Computed values

Calculations on Mn substituting for W in WMoGe2Si2 (space group Amm2) (1 in 6) with r2SCAN meta-GGA yield a density of states within about 0.4 eV of the Fermi level of 0.196 states/eV per atom, a spin polarisation near the Fermi level of 10.41 %, a net spin moment of the cell of 1.462 μB and a largest spin moment on one atom of 2.017 μB.

With rVV10, we obtain for the point defect P<sub>Te</sub> (site 3 of 3) in HfPt<sub>2</sub>Se<sub>3</sub>Te<sub>3</sub> (space group Cm) (1 in 12) (remark: doubtful: it relaxed to a cell whose proportions differ from the given one's by over 8%) a density of states within about 0.4 eV of the Fermi level of 0.270 states/eV per atom.

Calculations on the neutral V_Mn defect in Rb3MnH5 (space group I4/mcm, no. 140) (36-atom simulation cell, with respect to the elemental phases) with MACE-MPA-0+D3(BJ) (machine-learned potential) (remark: not the ground state; doubtful: the cell, or its vacuum, may be too small for this result) yield a formation energy of 0.05 eV.

Calculations on VRuNiGa (space group I-4m2) with DFT (PBEsol) yield an elastic constant C13 of 196.6 GPa, an elastic constant C33 of 318.6 GPa, an elastic constant C44 of 83.98 GPa and a Poisson's ratio (Hill average) of 0.366.

Calculations on the point defect Va<sub>Al</sub><sup>0</sup> in Ti<sub>2</sub>Al (space group P-62m) (36-atom cell) with HSE06 hybrid DFT yield a density of states within about 0.4 eV of the Fermi level of 0.531 states/eV per atom.

Calculations on the point defect Au<sub>Zr</sub><sup>0</sup> in Zr<sub>3</sub>Rh<sub>2</sub>AuAl<sub>3</sub> (space group P-62m) (27-atom cell, from the pure elements) with r²SCAN+SOC (remark: doubtful: it includes the strain energy of another functional's geometry) yield a formation energy of 1.81 eV.

With vdW-DF-cx, we obtain for HfIn<sub>7</sub>Bi<sub>8</sub> (space group C2) (close pair) a density of states within about 0.4 eV of the Fermi level of 0.505 states/eV per atom.

Calculations on Ba substituting for Sr in cubic SrTiO3 (space group Pm-3m) (1 in 8) with HSE06 hybrid DFT yield a calculated widest gap near the Fermi level of 3.281 eV and a calculated gap between filled and empty levels of 3.281 eV. In experiments on undoped SrTiO3 (Pm-3m), the band gap is 3.2 eV (298 K).

Calculations on TaSnPt<sub>2</sub>Se<sub>8</sub> (space group Pm) with rVV10 yield a formation energy of -0.41 eV/atom.

Calculations on potassium dithiomolybdate (space group C2/c) with HSE06 hybrid DFT yield a lattice constant a of 11.58 Å, a lattice constant b of 7.077 Å and a lattice constant c of 10.09 Å.

With DFT (PBEsol), we obtain for a (10-10) film of Mg2Eu (about 11 Å thick) a lattice constant a of 6.220 Å, a lattice constant b of 9.996 Å, a mean distance to the nearest neighbour of 3.225 Å and a height between the outermost atoms of 9.009 Å.

With HSE06+D3, we obtain for Hf<sub>2</sub>ZrS<sub>4</sub>Se<sub>2</sub> (space group C2) a mean spacing of the layers of 6.171 Å.

With DFT (PBEsol), we obtain for Cs<sub>2</sub>K<sub>2</sub>CdAsP (space group R3m) a bulk modulus of 15 GPa.

With mBEEF, we obtain for As substituting for Si in Nb2Cr3Si (space group P63/mmc) (1 in 6) a density of states within about 0.4 eV of the Fermi level of 0.558 states/eV per atom.

With DFT (PBEsol), we obtain for the point defect Mo<sub>Nb</sub> (site 3 of 7) in TiNb<sub>7</sub>Al<sub>4</sub>C<sub>4</sub> (space group P3m1) (14.3% Mo) a density of states within about 0.4 eV of the Fermi level of 0.394 states/eV per atom.

With DFT (PBEsol), we obtain for Y<sub>4</sub>Au<sub>3</sub>Zn (space group P4/mmm) (remark: without LO-TO splitting) a highest zone-center phonon of 178 cm-1.

Calculations on the (010) surface of Hf2CoAu (space group P21/m) (4.2 Å film) with HSEsol yield a work function of 4.24 eV.

With r²SCAN+rVV10, we obtain for the (001) surface of HfB12 (space group Fm-3m) (3.7 Å film) (remark: doubtful: it includes the strain energy of another functional's geometry) a surface energy of 4.07 J/m2.

With r2SCAN meta-GGA, we obtain for dolomite-type MnB<sub>2</sub>SnO<sub>6</sub> a largest spin moment on one atom of 4.462 μB.

With DFT (PBEsol), we obtain for TiCuNi4 (space group R3m) a volume of 11.5 Å³/atom.

With DFT (PBEsol), we obtain for the point defect S<sub>O</sub> (2-fold site) in BaFe<sub>2</sub>B<sub>2</sub>O<sub>7</sub> (space group R32) (1 in 28) (remark: not the ground state) a calculated widest gap near the Fermi level of 0.597 eV and a calculated gap between filled and empty levels of 0.597 eV.

With MEAM (force field), we obtain for L12-ordered Fe<sub>3</sub>Pt a volume of 12.6 Å³/atom. Experiment gives Fe3Pt (Pm-3m) a volume of 14.49 Å³/atom (diffraction).

Calculations on the point defect Cu<sub>Ni</sub><sup>0</sup> (site 2 of 3) in Ni<sub>5</sub>Cu<sub>3</sub> (space group R-3m) (32-atom cell) with r2SCAN meta-GGA yield a mean outward shift of the defect site's first shell of neighbours of 0.011 Å and a largest shift of a host atom of 0.020 Å.

Calculations on ordered Hf<sub>0.25</sub>Zr<sub>0.75</sub>N(110) (space group P4/mmm) (6.8 Å film) with r2SCAN meta-GGA yield a surface energy of 1.56 J/m2.